First-principles data

HSEsol gives Nd4InSbS9 (space group P43212) a cell volume per atom of 23.4 Å^3/atom. Measurements on Nd4InSbS9 (P43212) find a volume of 23.53 Å³/atom (293 K, diffraction). vdW-DF2 gives NaCl-type HoN a cell volume per atom of 15.3 Å^3/atom. In the lab, HoN (Fm-3m) shows a volume of 14.44 Å³/atom (diffraction). PET-OMATPES (a learned potential that was trained on r²SCAN), at its own relaxed structure and not DFT's gives Ni2TiIn (space group Fm-3m) a cell volume per atom of 14.0 Å^3/atom. SCAN predicts that Tl3CuNb2Se12 (space group P21/c) has a cell volume per atom of 27.3 Å^3/atom. As measured, it has a volume of 26.09 Å³/atom (175 K, diffraction). DFT (PBEsol) gives CsNO3 (space group P31) a cell volume per atom of 17.3 Å^3/atom. Experiment gives CsNO3 (P31) a volume of 18.00 Å³/atom (diffraction). revTPSS predicts that RbTiO(PO4) (space group Pna21) has a cell volume per atom of 14.2 Å^3/atom. Experimentally, it has a volume of 14.00 Å³/atom (diffraction). vdW-DF2 predicts that wurtzite InN has a cell volume per atom of 17.1 Å^3/atom. In the lab, it shows a volume of 15.39 Å³/atom (diffraction). PBE0 gives hexagonal WC a cell volume per atom of 10.3 Å^3/atom. Experimentally, it has a volume of 10.38 Å³/atom (diffraction). r²SCAN0 predicts that La2O2(SO4) (space group C2/c) has a cell volume per atom of 13.6 Å^3/atom. r²SCAN+U, at 300 K with vibrations gives alpha-Fe2O3 a cell volume per atom of 10.2 Å^3/atom. In experiments on it, the volume is 10.06 Å³/atom (diffraction). optB88-vdW gives B2 CoAl (space group Pm-3m) a cell volume per atom of 11.5 Å^3/atom. optB88-vdW gives Ba6Al4(B6O13)(B6O14)(BO3)2 (space group P-1) a cell volume per atom of 12.6 Å^3/atom. When it is measured, the volume is 12.44 Å³/atom (290 K, diffraction). AM05 gives orthorhombic Co2Si a cell volume per atom of 10.2 Å^3/atom. As measured, Co2Si (Pnma) has a volume of 10.89 Å³/atom (diffraction). PBE+D3 gives livingstonite HgSb4S8 a cell volume per atom of 23.2 Å^3/atom. In the lab, it shows a volume of 24.64 Å³/atom (diffraction). rev-vdW-DF2 gives rutile-type OsO2 a cell volume per atom of 10.7 Å^3/atom. As measured, it has a volume of 10.75 Å³/atom (diffraction). SCAN gives hexagonal Ti5Si3 a cell volume per atom of 15.3 Å^3/atom. Experimentally, it has a volume of 15.57 Å³/atom (diffraction). PET-OMat (a learned potential that was trained on PBE), at its own relaxed structure and not DFT's predicts that L21 Rh2CuSn has a cell volume per atom of 15.0 Å^3/atom. As measured, it has a volume of 14.51 Å³/atom (diffraction). r²SCANh predicts that C15 LaRh2 (space group Fd-3m) has a cell volume per atom of 18.5 Å^3/atom. In the lab, it shows a volume of 18.63 Å³/atom (diffraction). DFT-LDA predicts that Cs2Sb (space group Pnma) has a cell volume per atom of 43.5 Å^3/atom. As measured, Cs2Sb (Pnma) has a volume of 46.27 Å³/atom (diffraction). HSE06 hybrid DFT gives spinel Ge3N4 a cell volume per atom of 9.8 Å^3/atom. OFR2 predicts that chalcopyrite CdSnAs2 (space group I-42d) has a cell volume per atom of 27.9 Å^3/atom. PBE+D3 gives InI (space group Cmcm) a cell volume per atom of 35.9 Å^3/atom. Experiment gives it a volume of 37.35 Å³/atom (diffraction). DFT-LDA predicts that CsAg5Te3 (space group P42/mnm) has a cell volume per atom of 25.0 Å^3/atom. Experimentally, CsAg5Te3 (P42/mnm) has a volume of 27.51 Å³/atom (diffraction). HSE06+D3 predicts that Heusler Pd2ZrAl has a cell volume per atom of 15.8 Å^3/atom. vdW-DF2 predicts that α-Zn3P2 (space group P42/nmc) has a cell volume per atom of 21.3 Å^3/atom. When it is measured, the volume is 18.59 Å³/atom (diffraction). revTPSS predicts that HgSO4 (space group Pmn21) has a cell volume per atom of 13.1 Å^3/atom. Experiment gives HgSO4 (Pmn21) a volume of 12.59 Å³/atom (diffraction). DFT (PBEsol) gives Na2SiO3 (space group Cmc21) a cell volume per atom of 12.9 Å^3/atom. In experiments on it, the volume is 12.58 Å³/atom (diffraction). PBE0 gives YAG (Y3Al5O12) (space group Ia-3d) a cell volume per atom of 10.8 Å^3/atom. In the lab, it shows a volume of 10.80 Å³/atom (293 K, diffraction). optB88-vdW predicts that ThO2 (space group Fm-3m) has a cell volume per atom of 14.8 Å^3/atom. Experimentally, ThO2 (Fm-3m) has a volume of 14.57 Å³/atom (diffraction). r2SCAN meta-GGA predicts that yellow-phase CsSnI3 (space group Pnma) has a cell volume per atom of 45.5 Å^3/atom. Measurements on it find a volume of 43.59 Å³/atom (300 K, diffraction). r²SCAN+D4 predicts that hcp Tm has a cell volume per atom of 30.3 Å^3/atom. As measured, it has a volume of 30.10 Å³/atom (diffraction). optB86b-vdW gives Cs2Hg3I8 (space group Cm) a cell volume per atom of 44.4 Å^3/atom. Experimentally, Cs2Hg3I8 (Cm) has a volume of 45.23 Å³/atom (294 K, diffraction).